Formula  Space group  System  Theory  Remark  Result  experiment
monoclinic Zn3NiPt(001) surface  C2/c  8.6 Å slab  LDA  -  near-Fermi-level density of states (DOS, window half-width ≈ 0.2 eV) 0.400 states/eV per atom  -
orthorhombic Sn4La3Ca3  Amm2  Y substituting for La (site 1 of 2), 1-in-9 replacement  AM05  -  near-Fermi-level density of states (DOS, window half-width ≈ 0.4 eV) 0.650 states/eV per atom  -
tetragonal Ir2NbTiCa  I-4m2  -  HSE06  -  near-Fermi-level density of states (DOS, window half-width ≈ 0.4 eV) 0.496 states/eV per atom  -
orthorhombic Ag3PS4  Pmn21  Sb substituting for P, 1-in-4 replacement  PBEsol  -  substitution energy 0.88 eV  -
tetragonal Co5Zr4Hf  P4/mmm  Y substituting for Zr (site 1 of 2), 1-in-16 replacement  PBEsol  doubtful  total spin moment m_s of the cell 12.23 Bohr magnetons; max. atomic spin moment m_s 0.796 Bohr magnetons  -
orthorhombic Al2NiIrMo12  Pmm2  -  HISS  doubtful: the average over energy may be far from the value at the Fermi level itself, and can even change the other way  near-Fermi-level density of states (DOS, window half-width ≈ 0.4 eV) 0.595 states/eV per atom  -
orthorhombic Ga3NP2(010) surface  Imm2  5.5 Å slab  mBEEF  -  electron affinity χ 5.01 eV  -
V  Pm-3n  (001) surface, 8.9 Å film  HSE06  -  calculated band-gap energy 0.00 eV  bulk V (Im-3m): band gap = 0 eV (a metal, no gap)
Ag2CdSiSe2Te2  Fmm2  -  HSE06  -  cell volume per atom 28.8 Å³ per atom  -
Y2C electride(11-20) surface  R-3m  10.7 Å slab  PBEsol  -  near-Fermi-level density of states (DOS, window half-width ≈ 0.2 eV) 0.826 states/eV per atom  -
monoclinic Al4In4As5Sb3  Cm  Si substituting for Al (site 1 of 4), doped with 25% silicon  LAK  -  calculated highest occupied to lowest unoccupied eigenvalue gap 0.000 eV  -
rhombohedral Ca3Ba3As4P2  R32  -  PBEsol  -  G_H 25.11 GPa; Hill-averaged Young's modulus 63.40 GPa; highest zone-center phonon frequency of the computed cell 303.2 cm⁻¹; enthalpy of mixing ΔH_mix from the P-6m2 end members BaCaAs2 and BaCaP2 8.057 meV atom⁻¹; Hill-averaged Poisson ratio 0.262; polycrystalline longitudinal elastic wave velocity v_l 4.318 km/s  -
BaHgAsF  P4/nmm  (100) surface, 4.4 Å film  PBEsol  -  calculated minimum direct energy gap 0.657 eV  -
wolframite-type MgWO4  P2/c  (001) surface, 9.9 Å film  PBEsol  -  ionization energy 7.19 eV  -
tetragonal MnTl2Cl2Br4  I4/mmm  neutral Cl-on-Mn antisite defect, supercell of 36 atoms  PBEsol+SOC  -  total spin moment m_s of the cell 9.997 Bohr magnetons; max. atomic spin moment m_s 2.995 Bohr magnetons; largest magnitude of the atomic orbital moment μ_L 0.062 Bohr magnetons  -
orthorhombic CoFeLi2O4  Imm2  -  PBEsol  -  ΔE_f -1.57 eV/atom  -
rhombohedral Al4PdIr2La  R-3m  -  r2SCAN-L  -  near-Fermi-level density of states (DOS, window half-width ≈ 0.2 eV) 0.408 states/eV per atom  -
tetragonal ZnBr2(110) surface  I-42d  8.2 Å slab  LDA  -  electron affinity χ 4.00 eV  -
TlMnSbI6  P312  (11-20) surface, 3.8 Å film  HSE06  -  total magnetic moment per atom 0.56 μ_B/atom  -
rhombohedral LuLiTe2(11-20) surface  R-3m  10.5 Å slab  MS-PBEl  -  ionization energy 4.73 eV  -
MgRh2Zn2  P4/mbm  (100) surface, 3.4 Å film  r²SCAN  -  specific surface energy 1.42 J/m2  -
orthorhombic Y2LiNaF8  Cmcm  -  HSE06  -  a-axis lattice constant 10.50 Å; b-axis lattice constant 8.293 Å; c-axis length 7.045 Å  a = 10.383, b = 8.238, c = 6.995 Å (293 K, diffraction, on the paper's own axes)
monoclinic Al2PAs  C2/m  neutral As-site vacancy, 32-site supercell, all Δμ = 0 relative to the elemental phases  PET-OMAD-S (machine-learned potential)  -  defect formation energy 1.51 eV  -
Mg3Zn5O8  Fmm2  Au substituting for Mg (site 2 of 2), 1 in 6  HSE12  -  calculated widest gap in the density of states around E_F 2.055 eV; calculated highest occupied to lowest unoccupied eigenvalue gap 2.055 eV; total spin moment m_s of the cell 1 Bohr magnetons; max. atomic spin moment m_s 0.524 Bohr magnetons  -